crystal	symmetry	system	method	result	measured
rhombohedral GaAlO3	R-3	silicon dopant on a gallium site (Si_Ga), 25% Si doping	DFT-PBEsol	calculated widest gap in the density of states around EF 3.507 eV; calculated energy gap between occupied and unoccupied states 0.000 eV	GaAlO3 (alloy, R-3c): band gap = 6.45 eV (film, XPS energy-loss onset)
hexagonal SiSn	P63mc	(11-20) surface plane, slab thickness 4.2 Å, H-passivated	MS2	electron affinity 2.61 eV	-